First-principles data

compound  space group  system  functional  remark  result  observed
RbCuO  I4/mmm  -  HSE  -  calculated max. energy gap near E_F 2.771 eV; calculated ε(lowest unoccupied) − ε(highest occupied) 2.771 eV  -
ZrNbVGe6  P2, #3  -  PET-OMat-S (machine-learned potential)  -  transverse wave speed c_T in a polycrystalline solid 3.329 km/s; Debye temperature from elastic constants 430.7 K  -
Zr2CuZn6  P-3m1, #164  (10-10) facet, film thickness 9.3 Å  HSEsol+SOC  doubtful: it includes the strain energy of another functional's geometry  surface energy σ 1.58 J m⁻²  -
Sb4Te3  R-3m  (11-20) surface, 4.3 Å film  GGA-PBEsol  -  calculated band gap E_g 0.00 eV  -
TaVCrC2  R3m, #160  (11-20) facet, film thickness 7.4 Å  GGA-PBEsol  doubtful  maximum local spin moment 1.133 Bohr magnetons  -
InGaBAs3  Imm2, #44  P_As center (next to 2 B), 1 in every 15 substituted  GW (G₀W₀@r2SCAN)  -  calculated max. energy gap near E_F 0.538 eV; calculated ε(lowest unoccupied) − ε(highest occupied) 0.538 eV  -
LaCoPoO6  P312  neutral La interstitial, 27-atom cell  GGA-PBEsol  -  calculated max. energy gap near E_F 0.631 eV; calculated ε(lowest unoccupied) − ε(highest occupied) 0.000 eV  -
orthorhombic YTiO3  -  Ru_Ti center, 1 in every 8 substituted  GGA-PBEsol  -  DOS within ~0.4 eV of E_F 0.376 states/eV per atom; spin polarization near the Fermi level 58.75 %; M_tot per cell 5.974 Bohr magnetons; maximum local spin moment 0.623 Bohr magnetons  -
pentavanadium octasulfide (V5S8)  C2/m, #12  -  vdW-DF2  -  DOS within ~0.4 eV of E_F 0.762 states/eV per atom; spin polarization near the Fermi level 14.90 %; maximum local spin moment 1.602 Bohr magnetons  ordered moment 1.5 μB (for V, neutron diffraction)
NiAgZn4  -  (100)-cut slab, film thickness ca. 13 Å, Miller indices {001} in the underlying tetragonal lattice, Cd substitution at the outermost Zn positions  DFT-LDA  -  WF 4.09 eV  -
V3CoNi2  P4/mmm  (110) surface, 8.9 Å film  HISS  doubtful: it includes the strain energy of another functional's geometry  surface energy σ 2.92 J m⁻²  -
MoNiB2  Pnma, #62  -  HSE  doubtful: it includes the strain energy of another functional's geometry  formation energy -0.39 eV/atom  -
YGa3Al2  P-3m1, #164  -  vdW-DF-C09  -  DOS within ~0.2 eV of E_F 0.211 states/eV per atom  -
TiTa2Nb2  C2/m, #12  (110) facet, film thickness 13.0 Å  r²SCAN  -  WF 3.99 eV  -
YScCu2Ga2  P-3m1, #164  -  r²SCAN  -  volume per atom 17.8 Å³/atom  -
Au4CuSn3  P-6m2  neutral Cu-on-Sn antisite (site 2 of 2), 32-atom cell  HISS  -  DOS within ~0.4 eV of E_F 0.333 states/eV per atom  -
Nb6RuAu  Pm-3, #200  Li_Au center, 1 in every 4 substituted  rev-vdW-DF2  doubtful: it includes the strain energy of another functional's geometry  energy of substitution 2.00 eV  -
Au5Sn4  I4/m, #87  -  WC  -  DOS within ~0.2 eV of E_F 0.415 states/eV per atom  -
Mg2Ir3Zn6  C2/m, #12  neutral V_Ir center (next to 1 Ir, 3 Mg and 8 Zn), cell size N_atoms = 33  HLE17  -  DOS within ~0.4 eV of E_F 0.343 states/eV per atom  -
Ti4TaRu5  P4/mmm, #123  -  vdW-DF-cx  doubtful  DOS within ~0.2 eV of E_F 0.464 states/eV per atom  -
WRh5  P-62m, #189  (10-10) facet, film thickness 12.2 Å  HSE  -  calculated band gap E_g 0.00 eV  -
inverse Heusler Fe2CoSi  F-43m  (110) surface, 5.9 Å film  HSE  doubtful  WF 4.63 eV  -
ZrTi2C3  I4/mmm, #139  (110) facet, film thickness 6.7 Å  HISS  -  WF 4.06 eV  -
InAlB4N6  P3m1, #156  Pb_Al center, 1 in every 4 substituted  r2SCAN+rVV10  doubtful  M_tot per cell 0.125 Bohr magnetons; maximum local spin moment 0.096 Bohr magnetons  -
monoclinic zinc tungsten oxide  -  Ga_W center, Ga doping level: 25%  HSE  -  calculated max. energy gap near E_F 1.801 eV; calculated ε(lowest unoccupied) − ε(highest occupied) 0.338 eV; M_tot per cell 3 Bohr magnetons; maximum local spin moment 0.846 Bohr magnetons  -
WMoSeTe3  -  2D sheet  HISS+SOC  doubtful  electron affinity 3.95 eV  -
CsBeBr3  Cmc21  -  GGA-PBEsol  -  volume per atom 32.7 Å³/atom  -
Pd3Ni3Ge2Si  P-62m, #189  (10-10) facet, film thickness 5.4 Å  GGA-PBEsol  -  surface energy σ 1.72 J m⁻²  -
Ba2Sr2Zn  -  (001) film, about 13 Å thick (on the ordered crystal's own axes), with Eu for the outermost Sr  r²SCAN  -  WF 2.71 eV  -
Sr2SnS3  C2/c, #15  (001) facet, film thickness 4.0 Å  HSEsol  -  ionization potential (IP) 4.18 eV  -
CdHgTe2  Pnma  -  HSE12s  -  calculated band gap E_g 1.05 eV  -
Ti4Ni2O  Fd-3m, #227  Pt_Ni center, 1 in every 8 substituted  HISS  -  M_tot per cell 12.81 Bohr magnetons; maximum local spin moment 0.714 Bohr magnetons  -